Computed values

1. monoclinic Ru3IrO8 [P2/m]: GFN1-xTB (tight binding) volume 11 Å³/atom
2. trigonal La2Au2GePb [P3m1]: PBE density 10.20 g/cm³, mean distance to the nearest neighbour 2.942 Å, lattice constant a 4.757 Å, lattice constant c 7.909 Å, mean distance from the Pb site to its 3 nearest neighbours 2.857 Å
3. monoclinic ordered WS0.5Se1.5 [P2/m], (001) in-plane biaxial strain of +2%, no out-of-plane cell relaxation: PBE+D3(BJ) mean distance to the nearest neighbour 2.484 Å, shortest distance from S to its first shell of neighbours 2.418 Å, longest distance from S to its first shell of neighbours 2.427 Å
4. orthorhombic InGaPSb [Pmm2], ε_biax = -2.4% in the (100) plane: PBEsol energy relative to the unstrained cell 11.97 meV/atom, mean in-plane stress, positive in tension -2.918 GPa
5. Li3SrGaTe4 [P-43m]: BLYP hole mass (harmonic mean over directions) 0.914 m_e
6. LiInSe2 [I4/mcm]: PBEsol (remark: doubtful: it includes the strain energy of another functional's geometry) energy of formation -0.7 eV/atom
7. TaMoC2 [R-3m]: PBE density of states within about 0.2 eV of the Fermi level 0.450 states/eV per atom, mean Fermi velocity 5.687 10⁵ m/s
8. cubic PtSb2 (platinum diantimonide) [Pa-3], at the lattice parameters of AuSb2: r2SCAN (remark: without LO-TO splitting) top optical phonon 174 cm-1; vs experiment: unstrained PtSb2 (Pa-3): highest zone-centre phonon = 202 cm⁻¹ (single crystal, 295 K, far-infrared reflectivity)
9. tetragonal Pd4Se [P-42_1c], +1.5% [001] uniaxial strain: r2SCAN density of states within about 0.2 eV of the Fermi level 0.463 states/eV per atom, energy relative to the unstrained cell 0.837 meV/atom, uniaxial stress, positive in tension 1.052 GPa
10. hexagonal Cr3Fe3Sn2 [P-6m2]: MACE-MPA-0 (machine-learned potential) lowest optical phonon at the zone centre (negative if imaginary) 84.31 cm⁻¹
11. Ti7NbC4 [R3m], +2.4% biaxial strain in the (10-10) plane, other dimensions held: GFN1-xTB (tight binding) energy relative to the unstrained cell 20.42 meV/atom, mean in-plane stress, positive in tension 9.821 GPa
12. orthorhombic Al2B2N3P [Amm2]: MACE-MPA-0 (machine-learned potential) volume 10 Å³/atom
13. monoclinic Pd2PtCo3O6 [C2/m], under 2.5 GPa: PBE density of states within about 0.4 eV of the Fermi level 0.303 states/eV per atom
14. monoclinic Sn4PbGeSe6 [C2/m]: r2SCAN density 6.328 g/cm³, mean distance to the nearest neighbour 2.895 Å, lattice constant a 21.85 Å, lattice constant b 4.227 Å, lattice constant c 7.409 Å, β of the conventional cell 109.5 °
15. tetragonal CaOsO3 [I4/mcm], +2.25% [110] uniaxial strain: PET-MAD-S 1.6 (machine-learned potential) volume 12 Å³/atom
16. orthorhombic ordered Si0.5Sn0.5O2 [Cmmm]: TASK hole mass (harmonic mean over directions) 1.413 m_e
17. orthorhombic ordered Ga0.25Al0.75Sb [Pmm2]: PBEsol density of states within about 0.2 eV of the Fermi level 0.614 states/eV per atom
18. HfNbNO3 [P21]: MACE-MPA-0 (machine-learned potential) bulk modulus 171 GPa
19. cubic Laves phase yttrium dialuminide, ε_biax = -1% in the (001) plane: PBEsol density of states within about 0.2 eV of the Fermi level 0.598 states/eV per atom
20. hexagonal GaP (gallium(III) phosphide) [P-6m2]: PET-MAD-S 1.6 (machine-learned potential) shear modulus (Hill average) 31.23 GPa, Young's modulus (Hill average) 83.81 GPa, energy relative to the wurtzite structure 652.4 meV/atom, Poisson's ratio (Hill average) 0.342; vs experiment: GaP (F-43m): shear modulus = 55.3 GPa (isotropic average of measured elastic constants), Young's modulus = 140 GPa, Poisson's ratio = 0.305 (298 K)
21. tetragonal Ba2HfTe4 [I4/mmm], ε_biax = +2.4% in the (001) plane: PBE calculated band gap 0.0 eV
22. CoTe [Cmcm]: MACE-MPA-0 (machine-learned potential) volume 18 Å³/atom
23. perovskite gadolinium scandate, +3% [100] uniaxial strain: PBE (remark: doubtful) mean electron mass 4.36 m_e
24. orthorhombic NaFeF3 (sodium iron trifluoride) [Cmcm], ferromagnetic (010) planes stacked antiferromagnetically: r2SCAN (remark: doubtful: it includes the strain energy of another functional's geometry) energy relative to the ferromagnetic start -0.13 meV per Fe atom